- La2NICl2 (Ima2): r2SCAN meta-GGA volume 27.4 Å³ per atom
- YAuAs2 (P4/nmm): r2SCAN+rVV10 volume 20.1 Å³ per atom
- Cs4Te2Se3S (P21/m): r2SCAN+rVV10 volume 37.4 Å³ per atom
- HCl (hydrogen chloride) (P63/m): r2SCAN+rVV10 volume 18.9 Å³ per atom [expt.: HCl (Cmc21): volume = 19.77 Å³/atom (diffraction)]
- A15 Mo3Ge (Pm-3n): r2SCAN meta-GGA volume 15.0 Å³ per atom
- LuCuSi (P63/mmc): DFT (PBEsol) volume 16.9 Å³ per atom [expt.: volume = 17.33 Å³/atom (diffraction)]
- RbYbBr3 (Pnma): r2SCAN meta-GGA volume 35.1 Å³ per atom
- KTlO (Pnma): r2SCAN meta-GGA volume 23.9 Å³ per atom [expt.: KTlO (C2/m): volume = 23.41 Å³/atom (diffraction)]
- Hf(BO3)F (Pmma): HSE06 hybrid DFT volume 13.4 Å³ per atom
- TlSnF3 (R3c): rev-vdW-DF2 volume 20.2 Å³ per atom
- BiFeO3 (bismuth ferrite) (Cc): r2SCAN meta-GGA volume 13.5 Å³ per atom [expt.: BiFeO3 (R3c): volume = 12.40 Å³/atom (10 K, diffraction)]
- LiSr4B3N6 (Im-3m): r2SCAN meta-GGA volume 14.7 Å³ per atom [expt.: volume = 14.80 Å³/atom (diffraction)]
- GaSnBr3 (R-3): optB86b-vdW volume 34.7 Å³ per atom
- montroydite (mercury(II) oxide) (Pnma): DFT (PBEsol) volume 16.4 Å³ per atom [expt.: volume = 16.07 Å³/atom (diffraction)]
- Bi2SCl (R-3m): r2SCAN+rVV10 volume 30.5 Å³ per atom
- LiAgZnS2 (P3m1): r2SCAN meta-GGA volume 17.6 Å³ per atom